First-principles data

irarsite (IrAsS) (space group P2_13, No. 198)
functional: DFT-r2SCAN
optical dielectric constant: 13.8
ionic dielectric constant ε_ion: 3.04
index of refraction: 3.72
birefringence: 0.000
below-bandgap Fresnel reflectance: 0.332
electronic polarizability: 9.49 Å³ per formula unit

germanium oxide (GeO2) (space group C2, No. 5)
functional: DFT-HSE06
optical dielectric constant: 2.51
index of refraction: 1.58
birefringence: 0.005
below-bandgap Fresnel reflectance: 0.051
electronic polarizability: 3.88 Å³ per formula unit
experimental value: GeO2 (P42/mnm): electronic permittivity = 4.1 (in the basal plane); GeO2 (hexagonal, P3121): size of the birefringence = 0.04; GeO2 (quartz, P3121): refractive index = 1.735

Li3BS3 (space group Pnma)
functional: DFT-r2SCAN
optical dielectric constant: 3.57
ionic dielectric constant ε_ion: 2.99
index of refraction: 1.89
birefringence: 0.219
below-bandgap Fresnel reflectance: 0.095
electronic polarizability: 13.9 Å³ per formula unit

barium cuprate (BaCuO2) (space group R-3m, No. 166)
functional: DFT-HSE06
optical dielectric constant: 3.88
index of refraction: 1.97
birefringence: 0.709
below-bandgap Fresnel reflectance: 0.107
electronic polarizability: 10.3 Å³ per formula unit

RhVO4 (space group Cmcm)
functional: DFT-r2SCAN
optical dielectric constant: 7.03
ionic dielectric constant ε_ion: 2.65
index of refraction: 2.65
birefringence: 0.156
below-bandgap Fresnel reflectance: 0.204
electronic polarizability: 11.5 Å³ per formula unit

Ti2Fe2O7 (space group C2/m, No. 12)
functional: r2SCAN+U and HSE06
optical dielectric constant: 4.75
ionic dielectric constant ε_ion: 15.0
index of refraction: 2.18
birefringence: 0.130
below-bandgap Fresnel reflectance: 0.138
electronic polarizability: 17.9 Å³ per formula unit

MgK2B4N4H20 (space group I4_1/a, No. 88)
functional: DFT-HSE06
optical dielectric constant: 2.33
index of refraction: 1.53
birefringence: 0.004
below-bandgap Fresnel reflectance: 0.043
electronic polarizability: 22.3 Å³ per formula unit

AgCaGe2O6 (space group C2/c, No. 15)
functional: DFT-HSE06
optical dielectric constant: 3.83
index of refraction: 1.96
birefringence: 0.280
below-bandgap Fresnel reflectance: 0.105
electronic polarizability: 15.9 Å³ per formula unit

Li4O3H3Br (space group P2_1/m, No. 11)
functional: DFT-HSE06
optical dielectric constant: 2.29
index of refraction: 1.51
birefringence: 0.011
below-bandgap Fresnel reflectance: 0.042
electronic polarizability: 9.45 Å³ per formula unit

magnesium hexafluorotitanate (MgTiF6) (space group Fm-3m, No. 225)
functional: DFT-HSE06
optical dielectric constant: 2.06
index of refraction: 1.43
birefringence: 0.000
below-bandgap Fresnel reflectance: 0.032
electronic polarizability: 7.06 Å³ per formula unit

nickel dioxide (NiO2) (space group P6_3mc, No. 186)
functional: r2SCAN+U and r2SCAN+U+rVV10
optical dielectric constant: 9.70
ionic dielectric constant ε_ion: 2.92
index of refraction: 3.12
birefringence: 1.493
below-bandgap Fresnel reflectance: 0.264
electronic polarizability: 5.13 Å³ per formula unit

Bi5AgS8 (space group F-43m, No. 216)
functional: DFT-HSE06
optical dielectric constant: 8.99
index of refraction: 3.00
birefringence: 0.000
below-bandgap Fresnel reflectance: 0.250
electronic polarizability: 67.0 Å³ per formula unit